Computed values

Within OFR2, Ge2 Ni1 (space group Fm-3m) is found to have a density of states within about 0.2 eV of the Fermi energy of 0.360 states/eV per atom and a ⟨vF⟩ of 7.934 10⁵ m/s. Ir2 Mo5 Nb1 (space group P-4m2) was studied in OFR2, where its density of states within about 0.2 eV of the Fermi energy equals 1.134 states/eV per atom. Sb1 Ta1 Ti1 (space group I4/mmm) was studied in MS2, where its density of states within about 0.2 eV of the Fermi energy equals 0.604 states/eV per atom. Cu1 In2 Ir1 Mg4 (space group P-6m2) was studied in r²SCAN, where its density of states within about 0.2 eV of the Fermi energy equals 0.348 states/eV per atom. Cu1 Te4 Zn3 (space group P-43m) (+1% biaxial strain parallel to (110)) was studied in TM, where its density of states within about 0.2 eV of the Fermi energy equals 0.516 states/eV per atom. Within rVV10, Hf2 Nb1 S3 Te3 (space group P3m1) is found to have a density of states within about 0.2 eV of the Fermi energy of 0.535 states/eV per atom, a GH of 21.31 GPa, a polycrystalline Young's modulus (Hill) of 52.99 GPa, a C11 of 93.85 GPa, a C12 of 20.30 GPa and a C13 of 13.46 GPa. Ir1 Nb1 Zn1 (space group P-6m2) was studied in HSE, where its density of states within about 0.2 eV of the Fermi energy equals 0.531 states/eV per atom and its ⟨vF⟩ equals 5.908 10⁵ m/s. Within GGA-PBEsol, Co7 Ge1 (space group Fm-3m) is found to have a density of states within about 0.2 eV of the Fermi energy of 1.281 states/eV per atom, a spin polarisation near the Fermi level of -65.88 %, a GH of 91.36 GPa, a polycrystalline Young's modulus (Hill) of 242.7 GPa, a C11 of 304.7 GPa and a C12 of 200.3 GPa. Co2 Si1 Zn2 (space group P-3m1) was studied in r²SCAN, where its density of states within about 0.2 eV of the Fermi energy equals 0.527 states/eV per atom, its isotropically averaged Drude plasma energy equals 4.650 eV, its in-plane Drude plasma frequency equals 5.242 eV, its bare c-axis plasma frequency ωp,c equals 3.147 eV, its ρ0λ averaged over transport directions equals 12.34 10⁻¹⁶ Ω m² and its (ρλ)_ab equals 10.04 10⁻¹⁶ Ω m². Within PBEsol+D3(BJ), Al3 As1 Ga2 N4 (space group R3m) is found to have a density of states within about 0.2 eV of the Fermi energy of 0.131 states/eV per atom. Within GGA-PBEsol, Cr1 Nb2 Ru1 (space group Fm-3m) is found to have a density of states within about 0.2 eV of the Fermi energy of 0.491 states/eV per atom, a GH of 94.09 GPa, a polycrystalline Young's modulus (Hill) of 250.3 GPa, a C11 of 445.4 GPa, a C12 of 146.2 GPa and a C44 of 68.35 GPa. Within GGA-PBEsol, La2ZrInO (space group P4/mmm) is found to have a density of states within about 0.2 eV of the Fermi energy of 0.917 states/eV per atom, a GH of 34.49 GPa, a polycrystalline Young's modulus (Hill) of 91.04 GPa, a C11 of 149.3 GPa, a C12 of 19.93 GPa and a C13 of 64.07 GPa. Ag4 Al2 Hf1 Ti1 (space group P-6m2) was studied in BLYP, where its density of states within about 0.2 eV of the Fermi energy equals 0.529 states/eV per atom. Mo2P3 (space group P-6m2) was studied in OFR2, where its density of states within about 0.2 eV of the Fermi energy equals 0.220 states/eV per atom. Heusler AuAgZn2 (lattice fixed to that of ScAgZn2) was studied in optB88-vdW, where its density of states within about 0.2 eV of the Fermi energy equals 0.244 states/eV per atom and its ⟨vF⟩ equals 14.35 10⁵ m/s. Within r²SCAN, Al1 B3 P2 Sb2 (space group Cmm2) (at 3 GPa) is found to have a density of states within about 0.2 eV of the Fermi energy of 0.019 states/eV per atom. Co4 Sc1 Zn1 (space group F-43m) was studied in PBEsol+SOC, where its density of states within about 0.2 eV of the Fermi energy equals 1.288 states/eV per atom, its largest atomic spin magnetic moment equals 1.278 μ_B and its highest atom-resolved orbital moment mL in absolute value equals 0.108 μ_B. Within HSE, Au1 Pd2 Sn2 (space group P-3m1) is found to have a density of states within about 0.2 eV of the Fermi energy of 0.271 states/eV per atom. HfTiAu2 (space group P4mm) (at 5 GPa) was studied in r²SCAN, where its density of states within about 0.2 eV of the Fermi energy equals 0.474 states/eV per atom and its ⟨vF⟩ equals 4.692 10⁵ m/s. C1 Ga1 Mn4 (space group I422) was studied in MS-B86bl (remark: not the ground state; doubtful), where its density of states within about 0.2 eV of the Fermi energy equals 0.964 states/eV per atom. Within r²SCAN, orthorhombic CrB (+1.5% shear, axes [001] and [010]) is found to have a density of states within about 0.2 eV of the Fermi energy of 0.605 states/eV per atom, a ⟨vF⟩ of 3.609 10⁵ m/s, an E_strain of 1.361 meV atom⁻¹ and a shear stress τ of 3.575 GPa. Within GGA-PBEsol, SrCuSn2Si (space group I4mm) (on the lattice of SrPtSn2Si) is found to have a density of states within about 0.2 eV of the Fermi energy of 0.232 states/eV per atom. Within optB86b-vdW, BaSrF2 (space group R-3m) (-1.5% biaxial strain in the (0001) plane) is found to have a density of states within about 0.2 eV of the Fermi energy of 0.307 states/eV per atom, a ⟨vF⟩ of 2.467 10⁵ m/s, an E_strain of 3.123 meV atom⁻¹ and an average in-plane stress (σxx + σyy)/2 (tensile > 0) of -1.090 GPa. Within GGA-PBEsol, C4 Cr2 Si1 Ti1 (space group P3m1) is found to have a density of states within about 0.2 eV of the Fermi energy of 0.407 states/eV per atom, a GH of 65.92 GPa, a polycrystalline Young's modulus (Hill) of 178.8 GPa, a C11 of 336.0 GPa, a C12 of 202.9 GPa and a C13 of 140.2 GPa. D03 Mn3Si (-3.6% [001] uniaxial strain, lateral dimensions fixed) was studied in AM05+SOC, where its density of states within about 0.2 eV of the Fermi energy equals 1.141 states/eV per atom, its largest atomic spin magnetic moment equals 1.933 μ_B and its highest atom-resolved orbital moment mL in absolute value equals 0.009 μ_B. Experiment gives unstrained Mn3Si (Fm-3m) an ordered moment of 0.19 μB (single crystal, for Mn, single-crystal neutron diffraction). Ba1 La1 Te2 (space group R-3m) (+2% biaxial strain in (0001), no Poisson relaxation) was studied in GGA-PBEsol, where its density of states within about 0.2 eV of the Fermi energy equals 0.536 states/eV per atom, its ⟨vF⟩ equals 4.990 10⁵ m/s, its E_strain equals 8.517 meV atom⁻¹ and its average in-plane stress (σxx + σyy)/2 (tensile > 0) equals 1.780 GPa. Ag1 Cu2 Sn2 (space group P-6m2) was studied in AM05, where its density of states within about 0.2 eV of the Fermi energy equals 0.359 states/eV per atom. Within LAK, V1 W1 (space group Cmme) (lattice fixed to that of TaW) is found to have a density of states within about 0.2 eV of the Fermi energy of 1.063 states/eV per atom and a ⟨vF⟩ of 3.557 10⁵ m/s. CrGe2 (space group I4/mmm) was studied in LAK, where its density of states within about 0.2 eV of the Fermi energy equals 0.116 states/eV per atom. Within GGA-PBEsol, TaTiB4 (space group P6/mmm) is found to have a density of states within about 0.2 eV of the Fermi energy of 0.228 states/eV per atom, an isotropically averaged Drude plasma energy of 7.043 eV, an in-plane Drude plasma frequency of 6.999 eV, a bare c-axis plasma frequency ωp,c of 7.128 eV, a ρ0λ averaged over transport directions of 8.498 10⁻¹⁶ Ω m² and a (ρλ)_ab of 8.654 10⁻¹⁶ Ω m². Y3NbN4 (space group Cmmm) was studied in HSE, where its density of states within about 0.2 eV of the Fermi energy equals 0.184 states/eV per atom. Within OFR2, Ag4SnSb (space group P4/mmm) (+1.5% biaxial strain in the (110) plane) is found to have a density of states within about 0.2 eV of the Fermi energy of 0.343 states/eV per atom and an average in-plane stress (σxx + σyy)/2 (tensile > 0) of 1.399 GPa.